DFT results

Within revPBE+D3, layered perovskite Nd2Ti2O7 (remark: of the electrons alone, at long wavelengths) is found to have a refraction index of 2.34 and a n_max − n_min of 0.118.
Within r²SCANh, B1 NaCl is found to have a maximum phonon frequency at Γ with the non-analytical term correction of 263 1/cm and a Γ-point LO phonon wavenumber of 263 1/cm. Experiment gives it a zone-centre LO phonon of 264 cm⁻¹ (rock-salt, single crystal, from assignment of second-order Raman spectra).
Within B3LYP, B1 TaC is found to have a volume per atom of 11.3 Å3/atom. As measured, it has a volume of 11.04 Å³/atom (diffraction).
CsYTe3O8 (R-3) was studied in r²SCAN0, where its volume per atom equals 17.0 Å3/atom. Measurements on it find a volume of 17.48 Å³/atom (298 K, diffraction).
Within r²SCAN0, ZrO2 (P42/nmc) (remark: of the electrons alone, at long wavelengths) is found to have a refraction index of 2.13 and a n_max − n_min of 0.0960. When ZrO2 (phase not stated) is measured, the size of the birefringence is 0.07. When ZrO2 (tetragonal, P42/nmc) is measured, the refractive index is 2.05 (film, visible region, approximate).
KCu3S2 (potassium copper sulfide) (C2/m) was studied in vdW-DF-cx, where its formation energy per atom equals -0.51 eV/atom.
BIBO (BiB3O6) was studied in DFT-r2SCAN, where its volume per atom equals 11.4 Å3/atom. Measurements on BiB3O6 (C2) find a volume of 11.13 Å³/atom (diffraction).
Within B3LYP, LiSrAlF6 (lithium strontium aluminum fluoride) (P-31c) is found to have a calculated energy band gap of 9.78 eV. Experiment gives it an optical gap of 10.4 eV (optical absorption edge).